Computed values

When ZrTi2Mo (space group P4/mmm) is calculated with HSE06, the density of electronic states g(E) within roughly 0.2 eV on either side of the Fermi level is 1.097 states/eV per atom and the mean Fermi speed is 3.932 10⁵ m/s.
When FePSe4 (space group C2/m) is calculated with r2SCAN+rVV10, the average of the 6 shortest interatomic distances from the Fe site is 2.396 Å.
We ran optPBE-vdW on TiZn2Al5 (space group C2/m) (-2% biaxial strain in the (010) plane) and found that its density of electronic states g(E) within roughly 0.2 eV on either side of the Fermi level is 0.346 states/eV per atom.
When Ta3Nb3In2 (space group I4mm) is calculated with MACE-MPA-0 (machine-learned potential), the isotropic shear modulus μ (Hill approximation) is 52.74 GPa, the Hill-averaged Young's modulus is 140.9 GPa, the elastic constant C11 is 235.6 GPa, the elastic constant C12 is 94.54 GPa, the elastic constant C13 is 111.0 GPa and the elastic constant C33 is 185.8 GPa.
When cubic perovskite KMnCl3 is calculated with PBEsol, the volume is 23.8 Å³/atom.
We ran HSE06 on IrCu2Al4 (space group Cmmm) (at 3 GPa) and found that its volume is 14.2 Å³/atom.
When Hf2TlC MAX phase is calculated with LDA, the density of electronic states g(E) within roughly 0.2 eV on either side of the Fermi level is 0.255 states/eV per atom.
When Ti2MnPt2CuIn2 (space group P-4m2) is calculated with PBEsol, the elastic constant C13 is 130.9 GPa, the elastic constant C33 is 150.1 GPa, the elastic constant C44 is 77.44 GPa, the highest spin moment of any atom is 2.329 Bohr magnetons, the Poisson's ratio (Voigt–Reuss–Hill average) is 0.384 and the vL (polycrystal) is 3.804 km s⁻¹.
We ran r2SCAN on K2InBiI6 (space group R3) and found that its reciprocal of the direction-averaged inverse hole effective mass is 0.240 m₀.
When Ag8SF6 (space group R-3) is calculated with r2SCAN, the heat of formation is -0.98 eV per atom.
When As2TeSeBr2 (space group Pm) is calculated with rVV10, the reciprocal of the direction-averaged inverse hole effective mass is 0.933 m₀, the isotropic shear modulus μ (Hill approximation) is 12.74 GPa, the Hill-averaged Young's modulus is 32.94 GPa and the Poisson's ratio (Voigt–Reuss–Hill average) is 0.293.
When unstrained La4PdO7 (C2/m) is measured, the volume is 15.51 Å³/atom (diffraction). We ran r2SCAN on La4PdO7 (space group C2/m) (-0.5% uniaxial strain along [001]) and found that its volume is 15.4 Å³/atom.
When C18H15ClF3NO (space group P1) is calculated with HSE06+D3(BJ) (remark: doubtful), the reciprocal of the direction-averaged inverse hole effective mass is 4.558 m₀.
We ran SevenNet-0 (machine-learned potential) on Ir4CuAl3 (space group Pmmm) and found that its bulk elastic modulus is 255 GPa.
We ran PET-MAD-S 1.6+D3(BJ) (machine-learned potential) on LiIn2AsS2 (space group I-4m2) and found that its lowest optical phonon frequency at Γ (imaginary shown as negative) is 56.02 1/cm.
When Ni4Cu5Sn3 (space group P3m1) (-0.5% biaxial strain in the (11-20) plane) is calculated with HSE06, the volume is 13.4 Å³/atom.